Computed values

Task: estimate the HSE06 result for cristobalite-like GeSe2 [#122] (-1.6% uniaxial deformation along [100]).
Answer: theoretical direct band gap 2.457 eV
When unstrained GeSe2 (P21/c) is measured, the band gap is 2.5 eV (crystalline).

Q: What does PET-MAD-S 1.6 (machine-learned potential) give for K4SnS4 [#215] (-0.75% (001) biaxial strain)?
A: The volume is 30.1 A^3/atom.

Task: estimate the WC result for ordered Ta0.5Nb0.5N [#187].
Answer: mean density of states in a window of roughly ±0.2 eV centred on EF 0.076 states/eV per atom

Q: What does optB88-vdW give for La2Ru3Pt3B4 [#191] (-2% (10-10) biaxial strain)?
A: The mean density of states in a window of roughly ±0.4 eV centred on EF is 0.434 states/eV per atom.

Q: What does PBE0@PBE give for a 2D sheet of MgSn5O6?
A: The theoretical band gap is 4.31 eV.

Task: estimate the Stillinger-Weber (force field) result for Zn6S3Se2Te [#156].
Answer: lowest zone-center optical phonon frequency (negative if imaginary) 39.94 1/cm

Task: estimate the PBEsol result for TiVO4 [#30].
Answer: E_f -2.77 eV/atom

Q: What does LDA give for CuNiO2 [#10] (with the lattice vectors of MnNiO2)?
A: The theoretical band gap is 0.00 eV.
Experiment gives CuNiO2 (phase not stated) a band gap of 2.4 eV (sol-gel film on p-Si).

Q: What does r2SCAN give for Ga3Al3Sb4As2 [#25]?
A: The average electron effective mass is 0.13 m₀.

Q: What does r2SCAN give for Ta2NbN3 [#174]?
A: The volume is 11.4 A^3/atom.

Task: estimate the PBE result for InGaAl2O6 [R3].
Answer: cell length a 5.083 Å, length of lattice vector c 13.58 Å, mass density 5.485 g/cm3, mean nearest-neighbour distance 1.939 Å, smallest first-neighbour distance of indium 2.097 Å and distance from indium to the furthest atom in its first coordination sphere 2.289 Å

Task: estimate the SevenNet-0 (machine-learned potential) result for HfVSi4 [#38].
Answer: Hill-averaged shear modulus GH 32.14 GPa and Young's modulus (Voigt–Reuss–Hill average) 89.47 GPa

Q: What does rev-vdW-DF2 give for MgFe3Se4 [P-4m2] (no spin)?
A: The volume is 19.4 A^3/atom.

Task: estimate the PBEsol result for PbHfO3 [#221] (with the lattice vectors of PbTiO3).
Answer: average electron effective mass 0.24 m₀

Task: estimate the r2SCAN result for In2GaAs3 [#44] (shear strain of +6.75% between the [001] and [100] directions).
Answer: strain energy 16.42 meV per atom and stress in shear 2.926 GPa

Task: estimate the PBEsol result for TaNbO5 [Pmc21] (+2.4% biaxial strain in the (010) plane, other dimensions held) (remark: without LO-TO splitting).
Answer: highest Γ-point phonon frequency 992 1/cm

Task: estimate the PBE result for Na2Ti3Cl8 [#166].
Answer: theoretical band gap 0.00 eV

Task: estimate the PBE+D3 result for Janus SnSSe.
Answer: volume 24.9 A^3/atom

Task: estimate the PBEsol result for LiCl [P63mc].
Answer: mass density 1.749 g/cm3, mean nearest-neighbour distance 2.355 Å, cell length a 3.882 Å, length of lattice vector c 6.167 Å and average distance from the Li site to its 4 nearest neighbors 2.356 Å
When LiCl (NaCl structure, Fm-3m) is measured, the density is 2.0753 g/cm³ (295 K). When LiCl (P63mc) is measured, a = 3.852, c = 6.118 Å (film, 223 K, powder X-ray diffraction).

Q: What does PET-OMat-S (machine-learned potential) give for rhombohedral BaTiO3 [R3m] (-1.5% uniaxial strain along [0001])?
A: The strain energy is 1.920 meV per atom and the uniaxial normal stress (compression negative) is -3.070 GPa.

Task: estimate the SevenNet-0 (machine-learned potential) result for LaYCo4P4 [#12] (-2% (001) biaxial strain).
Answer: volume 14.3 A^3/atom

Q: What does HSE03 give for MgGa2SiO6 [#187] (external pressure of 4.5 GPa)?
A: The theoretical direct band gap is 2.055 eV.

Task: estimate the SevenNet-0 (machine-learned potential) result for Ba2TiTaO6 [#123] (shear strain of +2.25% between the [100] and [001] directions).
Answer: lowest zone-center optical phonon frequency (negative if imaginary) 87.84 1/cm

Q: What does revPBE+D3 give for GaSBr [#59] (remark: doubtful)?
A: The average electron effective mass is 0.49 m₀.

Q: What does HSE06 give for Al3As2Sb [#156] (+1% (10-10) biaxial strain)?
A: The theoretical direct band gap is 1.361 eV.

Task: estimate the PBEsol result for Ga4Al3As7 [#160] (R3m ordered phase, 14% dissimilar pairs).
Answer: E_f -0.36 eV/atom

Q: What does EAM (force field) give for Ni (-0.75% uniaxial deformation along [110])?
A: The volume is 10.9 A^3/atom.
In the lab, unstrained Ni (Fm-3m) shows a volume of 10.94 Å³/atom (293 K, diffraction).

Q: What does PBEsol give for Zr4TaC5 [#139] (+0.8% uniaxial deformation along [100])?
A: The length of lattice vector c is 23.06 Å, the mass density is 8.115 g/cm3, the mean nearest-neighbour distance is 2.274 Å, the smallest first-neighbour distance of carbon is 2.215 Å, the distance from carbon to the furthest atom in its first coordination sphere is 2.385 Å and the mean transverse normal strain is -0.174 %.

Task: estimate the PBEsol result for B4AsPN2 [#111].
Answer: elastic constant C44 224.7 GPa, Poisson's ratio (Voigt–Reuss–Hill average) 0.157, estimated Vickers hardness (empirical correlation) 29.33 GPa, speed of sound (longitudinal, polycrystalline) 10.82 km/s, polycrystalline transverse sound velocity 6.903 km/s and elastic Debye temperature θD 1085 K

Task: estimate the PBE result for PdCoSn2Sb4 [#12].
Answer: theoretical E_CBM − E_VBM over the mesh k-points only (may exceed the true Eg, taken as 0 if below 0.1 eV) 0.00 eV

Task: estimate the PET-OMat-S (machine-learned potential) result for MnCoNi2 [#47].
Answer: Hill-averaged shear modulus GH 70.48 GPa, Young's modulus (Voigt–Reuss–Hill average) 183.6 GPa and highest phonon frequency at q = 0 for the cell used in the calculation 338.9 1/cm

Q: What does RPBE give for a 2D sheet of ordered W0.5Mo0.5S2 (biaxially strained in plane by -1.5%)?
A: The electron affinity (EA) is 3.75 eV.